| formula | symmetry | system | method | remark | result | experiment |
|---|---|---|---|---|---|---|
| Ru₃Pt | P6̄m2, No. 187 | - | GGA-PBE | - | D(E) averaged from about 0.2 eV below to about 0.2 eV above EF 1.047 states/eV per atom | - |
| TbCo₂Ni₃ | Cmmm, No. 65 | -2% biaxial strain in the (100) plane | GGA-PBEsol | - | magnetic moment 1.6 μB/atom | - |
| WNbSi₄ | C2/m, No. 12 | - | DFT-LDA | - | volume 14 A^3/atom | - |
| MoReTe4 | P-6m2 | at 4 GPa | SCAN | - | D(E) averaged from about 0.2 eV below to about 0.2 eV above EF 0.568 states/eV per atom | - |
| Fe₃Co | Cmmm, No. 65 | +1.5% uniaxial strain along [010] | MEAM (force field) | - | E(ε) − E(0) 1.740 meV per atom; longitudinal stress in uniaxial tension (+) or compression (−) 3.228 GPa | - |
| BaCaTiO4 | I4mm | - | PBE+U | - | calculated minimum direct band gap 2.542 eV | - |
| GeSi₅ | I4̄m2, No. 119 | at 4 GPa | GW (G0W0@PBE) | - | calculated energy band gap 1.0 eV | - |
| GeBi₂Sb₂Te₇ | P3̄m1, No. 164 | -1.5% uniaxial strain along [11-20] | rev-vdW-DF2 | - | E(ε) − E(0) 1.252 meV per atom; longitudinal stress in uniaxial tension (+) or compression (−) -0.813 GPa | - |
| MgCdWGeO6 | R3 | - | GGA-PBEsol | - | CBM effective mass 1.11 m_e | - |
| zirconium(IV) silicate | P3̄m1, No. 164 | - | SevenNet-0 (machine-learned potential) | - | formation energy per atom -2.8 eV atom⁻¹ | ZrSiO4 (I41/amd): formation enthalpy = -2024 kJ/mol (298 K, NIST-JANAF thermochemical tables) |
| Rb₂CoBi₂ | Cmcm, No. 63 | - | GGA-PBE | - | lattice parameter a 7.800 angstrom; lattice constant b 15.31 angstrom; c-axis length 6.329 angstrom | - |
| KLiTa2O6 | R32 | - | GGA-PBE | - | volume 12 A^3/atom | - |
| rhombohedral elemental antimony | R3̄m, No. 166 | started as R-3m | MS2 | doubtful | D(E) averaged from about 0.4 eV below to about 0.4 eV above EF 0.196 states/eV per atom | - |
| PdCd₃ | Pm3̄m, No. 221 | - | GGA-PBEsol | - | lattice parameter a 4.161 angstrom; crystallographic density Dx 10.23 g/cc; mean NN distance 2.942 angstrom; smallest first-neighbour distance of palladium 2.942 angstrom; maximum distance from Pd to its first-shell neighbors 2.942 angstrom | - |
| SnZrNb₂S₈ | P3m1, No. 156 | - | GFN1-xTB (tight binding) | doubtful: it relaxed to a cell whose proportions differ from the given one's by over 8%; without LO-TO splitting | top zone-centre optical mode 364 cm⁻¹ | - |
| CoNi3AgCd3 | P4mm | - | PET-OMat-S (machine-learned potential) | - | elastic stiffness c44 44.94 GPa | - |